DFT results

compound & symmetry & system & observed & method & remark & result \\
\hline
IrNiCu5 & Cm & - & - & vdW-DF-C09 & doubtful: it includes the strain energy of another functional's geometry & ΔHf 0.09 eV/atom \\
tetragonal MoNbW₆ & P4/mmm & v_Mo×, 32-atom simulation cell, with respect to the elemental phases & - & DFT-r2SCAN & - & formation enthalpy 4.12 eV \\
H₄IN phase III & - & S_I, site fraction 1/8 & - & r2SCAN+rVV10 & - & theoretical widest band gap in the vicinity of the Fermi level 2.484 eV; theoretical ε(lowest unoccupied) − ε(highest occupied) 1.389 eV \\
hexagonal AsBaGe & P-6m2 & (11-20) slab, thickness t = 13.7 Å & - & DFT-HSE06 & doubtful: it includes the strain energy of another functional's geometry & surface formation energy 0.09 J m⁻² \\
CsPO2H2 & Pnma & (001) surface, 11.9 Å film & - & v2-sregTM & - & ionization potential (IP) 5.59 eV \\
tetragonal Cr₅MgSe₈ & I-4m2 & Cl_Se (next to 4 Cr), site fraction 1/16 & - & DFT-PBEsol & - & substitutional energy -0.23 eV \\
orthorhombic GeHf & Cmcm & (100) slab, thickness t = 9.3 Å & - & MACE-MPA-0 (machine-learned potential) & - & surface formation energy 1.89 J m⁻² \\
monoclinic Ba₂Li₃N₄Nb & C2/c & (001) slab, thickness t = 14.3 Å & - & DFT-HSE06 & - & E_vac − E_CBM 1.09 eV \\
monoclinic AlLaO₃ & C2/c & - & AlLaO3 (R-3c): formation enthalpy = -3.7185 eV/atom (298 K) & DFT-PBEsol & - & ΔHf -3.29 eV/atom \\
wolframite-type FeNbO₄ & - & Nbᵢ×, periodic cell with 24 atoms & undoped FeNbO4 (monoclinic, P2/c): optical gap = 2.04 eV (powder, diffuse reflectance) & DFT-r2SCAN & doubtful & theoretical widest band gap in the vicinity of the Fermi level 0.265 eV; theoretical ε(lowest unoccupied) − ε(highest occupied) 0.212 eV \\
monoclinic AlAs₂Ga₃In₂P₄ & C2 & - & - & DFT-r2SCAN & - & vL (polycrystal) 5.478 km/s; transverse elastic wave velocity in the polycrystal 3.124 km/s; elastic Debye temperature θD 364.3 K \\
CaHOF & Pmn21 & (100) surface, 8.8 Å film & - & r2SCAN+rVV10 & - & theoretical E_gap 4.64 eV \\
hexagonal La₂LuO₆Sc & P-6m2 & S_O (next to 3 Lu), site fraction 1/24 & - & DFT-HSE06 & - & theoretical widest band gap in the vicinity of the Fermi level 4.008 eV; theoretical ε(lowest unoccupied) − ε(highest occupied) 4.008 eV \\
monoclinic CuSe₃SrY & P2₁/m & (010) slab, thickness t = 8.1 Å & - & DFT-HSE06 & - & theoretical direct band gap 2.652 eV \\
MgCd3S2Se2 & R3m & (11-20) surface, 6.3 Å film & - & DFT-PBEsol & - & surface formation energy 0.44 J m⁻² \\
Nb₂Ta₅ & - & slab model of the (101) surface, parent-cubic {710} orientation, thickness of about 10 Å, with replacement of the outermost tantalum by titanium & - & DFT-HSE06 & - & DOS near EF (about ±0.2 eV) 0.844 states/eV per atom \\
hexagonal AlCuMg₂ & P6₃/mmc & - & - & PET-OMat-S (machine-learned potential) & without LO-TO splitting & highest-frequency Γ mode without LO–TO splitting 312 1/cm \\
tetragonal MnNb₂Pd & P4/mmm & Cu_Pd, site fraction 1/8 & - & r2SCAN+rVV10 & - & substitutional energy 1.10 eV \\
Ra2PdO3 & Immm & (001) surface, 20.2 Å film & - & HSE12s & - & theoretical direct band gap 2.430 eV \\
rhombohedral CRhTi₂ & R-3m & (11-20) slab, thickness t = 5.9 Å & - & DFT-HSE06 & - & DOS near EF (about ±0.2 eV) 0.336 states/eV per atom \\
Fe12B5Si & Immm & neutral B-on-Fe antisite (3-fold site), 36-atom cell & - & DFT-r2SCAN & - & average outward movement of the atoms coordinating the defect site -0.059 angstrom; maximum change in position of a host atom 0.172 angstrom \\
orthorhombic AsCrSe & Pca2₁ & Asᵢ×, periodic cell with 24 atoms & - & DFT-r2SCAN & doubtful: the moment doesn't fit the electron count, so bands are partly filled on this k-mesh & total spin moment per cell 21.42 Bohr magnetons; largest local spin magnetic moment μ_spin 3.031 Bohr magnetons \\
orthorhombic Ni₅Rh₃ & Cmmm & - & - & SevenNet-l3i5 (machine-learned potential) & - & V/N 12.3 A^3/atom \\
Lu2SiO5 & P21/c & H substituting for O (site 2 of 5), 1 in 20 & undoped Lu2SiO5 (C2/c): optical gap = 6.6 eV (8 K) & vdW-DF & - & theoretical widest band gap in the vicinity of the Fermi level 3.487 eV; theoretical ε(lowest unoccupied) − ε(highest occupied) 0.815 eV \\